Computed values

| Formula | Symmetry | observed | Theory | Remark | Mean atomic volume [Å³/atom] |
|---|---|---|---|---|---|
| ScAsTe | P4/nmm, #129 | - | DFT (PBEsol) | - | 21.3 |
| Hf4Mo3 | C2/m, #12 | - | PET-MAD-S 1.6 (machine-learned potential) | - | 18.4 |
| Cd3Hg2S4Te | Imm2, #44 | - | r2SCAN+D3(BJ) | - | 27.0 |
| GaAl2P3 | Cmc21 | - | DFT (r2SCAN) | - | 20.5 |
| Pb2HfZr5O14 | Pm, #6 | - | DFT (PBEsol) | - | 14.6 |
| AuCuAl2Te4 | C2, #5 | - | PET-OMat-S (machine-learned potential) | - | 29.4 |
| SnGeIn4Te8 | C2/m | - | rVV10 | - | 32.2 |
| Ba2Ag2SeTeF2 | P4mm, #99 | - | DFT (r2SCAN) | - | 23.7 |
| MgIn2S2Te2 | C2, #5 | - | PET-OMat-S (machine-learned potential) | - | 31.6 |
| CsRbPdS2 | Imm2, #44 | - | DFT (r2SCAN) | - | 28.1 |
| ZnCdHgS3 | Cc, #9 | - | PET-OMat-S (machine-learned potential) | - | 24.2 |
| MnCu3In4 | I4/mmm, #139 | - | BEEF-vdW | - | 18.2 |
| CuAlSe2 | C2, #5 | CuAlSe2 (I-42d): volume 21.54 Å³/atom (diffraction) | PET-MAD-S 1.6+D3(BJ) (machine-learned potential) | - | 21.2 |
| Cs2CaZn2Se2S2 | C2/m, #12 | - | DFT (r2SCAN) | - | 28.2 |
| Cd3HgS2SeTe | Amm2, #38 | - | Stillinger-Weber (force field) | - | 27.7 |
| V5MoRu2C2N2 | C2 | - | SevenNet-l3i5 (machine-learned potential) | - | 11.2 |
| Ag2Cu | P4/nmm | - | EAM (force field) | - | 15.6 |
| L10 FeNi | P4/mmm | volume 11.49 Å³/atom (diffraction) | MACE-MPA-0 (machine-learned potential) | - | 11.4 |
| Ti2Pd3 | Cmcm, #63 | volume 15.33 Å³/atom (diffraction) | MEAM (force field) | doubtful | 15.3 |
| Ti2GaN | P63/mmc | - | PET-OMat-S (machine-learned potential) | - | 13.2 |
| Co2CuSn4 | C2/m, #12 | - | MACE-MPA-0 (machine-learned potential) | - | 18.9 |
| Pd6CuAs | I4/mmm | - | PET-MAD-S 1.6 (machine-learned potential) | - | 14.4 |
| WOF3 | Cmcm, #63 | - | rVV10 | - | 12.9 |
| BeCdSn2As4 | I-42m, #121 | - | MACE-MPA-0 (machine-learned potential) | - | 25.7 |
| Li2Cd2In2Te5Se | P1 | - | DFT (PBEsol) | - | 31.7 |
| Ag2SiTe3 | Imm2, #44 | - | PET-OMat-S (machine-learned potential) | - | 31.3 |
| NiAgCu4Al2 | R3m, #160 | - | DFT (r2SCAN) | - | 12.6 |
| NiAu2In | I4/mmm | - | DFT (PBEsol) | - | 16.1 |
| CsRbNaAs | P6_3mc, #186 | - | DFT (r2SCAN) | - | 38.4 |
| CaMnRuSi2 | I-4m2, #119 | - | PET-OMat-S (machine-learned potential) | - | 16.7 |
| MnGaB | Cmmm, #65 | - | MACE-MPA-0 (machine-learned potential) | - | 11.0 |
| MoCrAsP3 | Cm | - | HSEsol | - | 13.6 |